AgZr [No. 164] was studied in AM05, where its density of states within about 0.2 eV of the Fermi energy equals 0.883 states/eV per atom.

Within r²SCAN, CaOsRuO6 [No. 149] (using the SrOsRuO6 cell parameters) (remark: doubtful) is found to have a calculated electronic band gap of 0.5 eV.

Sc4Ru [No. 87] was studied in r2SCAN+SOC (remark: doubtful: it includes the strain energy of another functional's geometry), where its formation energy equals -0.3 eV/atom.

Within rSCAN, Be2ZnSe3 [No. 9] is found to have a calculated electronic band gap of 3.1 eV.

Li2MgCdSb2 [P-4m2] was studied in GGA-PBEsol (remark: without LO-TO splitting), where its ω_max(Γ) equals 320 cm⁻¹.

FePt2In [No. 123] was studied in optB88-vdW (remark: not the ground state), where its calculated electronic band gap equals 0.0 eV.

Within Stillinger-Weber (force field), ordered HgS0.75Te0.25 [No. 38] (using the Cd4S3Te cell parameters) (remark: without LO-TO splitting) is found to have an ω_max(Γ) of 340 cm⁻¹.

Within SevenNet-l3i5 (machine-learned potential), Nb2TiSiC4 [P3m1] is found to have a lowest ω_opt(Γ) (< 0 if imaginary) of 82.13 cm⁻¹.

inverse Heusler Fe2CoGa was studied in OFR2, where its formation energy equals -0.2 eV/atom.

Au2Ag8InSb [No. 12] (under an applied pressure of 5 GPa) was studied in r²SCAN, where its atomic volume equals 18 Å³/atom.

Within DFT-LDA, LaYGaZn [No. 216] is found to have an atomic volume of 23 Å³/atom.

Rh3Au [No. 221] was studied in r²SCAN, where its formation energy equals 0.2 eV/atom.

Ti2RhPtGa2 [No. 187] was studied in r²SCAN, where its density of states within about 0.2 eV of the Fermi energy equals 0.574 states/eV per atom.

CdScAsSe [R3m] was studied in mBEEF (remark: doubtful), where its mh* (harmonic average over directions) equals 1.928 m0.

Within r²SCAN, HfCoGe2 [No. 129] is found to have a unit cell dimension a of 3.773 Å, a lattice parameter c of 8.773 Å, a crystallographic density Dx of 10.18 g/cm³, a mean NN distance of 2.536 Å, a shortest center-to-vertex distance in the Ge coordination polyhedron of 2.342 Å and a d_max from Ge to its first coordination shell of 2.878 Å.

Ca3HgF8 [No. 221] was studied in GGA-PBEsol, where its static dielectric constant κ equals 9.

MgCd2Se3 [No. 36] ((001) in-plane biaxial strain of +2%, no out-of-plane cell relaxation) was studied in HSE, where its lowest ω_opt(Γ) (< 0 if imaginary) equals 43.41 cm⁻¹.

Within GGA-PBEsol, BaIrGe [No. 129] (-1.5% (001) biaxial strain) is found to have a density of states within about 0.2 eV of the Fermi energy of 0.758 states/eV per atom, a strain energy Es of 4.741 meV/atom and an average in-plane stress (σxx + σyy)/2 (tensile > 0) of -1.794 GPa.

SrPdAu4 [No. 187] was studied in PET-OMat-S (machine-learned potential), where its formation energy equals -0.5 eV/atom.

CrNi4 [No. 87] was studied in BEEF-vdW (remark: without LO-TO splitting), where its ω_max(Γ) equals 273 cm⁻¹.

In3Sn2GeSb3 [R3] was studied in GGA-PBEsol, where its atomic volume equals 27 Å³/atom.

Within DFT-LDA, MnPt5 [No. 65] is found to have a density of states within about 0.2 eV of the Fermi energy of 1.149 states/eV per atom, a spin polarization P close to the Fermi level of 24.26 % and a maximum site-projected spin moment of 3.557 μ_B.

Zr6ScGa2P3 [No. 12] was studied in BEEF-vdW, where its density of states within about 0.4 eV of the Fermi energy equals 0.816 states/eV per atom.

Within r²SCAN, Ca2CuO3 [Immm] (+1% biaxial strain in the (100) plane) is found to have an atomic volume of 13 Å³/atom. Experimentally, unstrained Ca2CuO3 (Immm) has a volume of 12.56 Å³/atom (diffraction).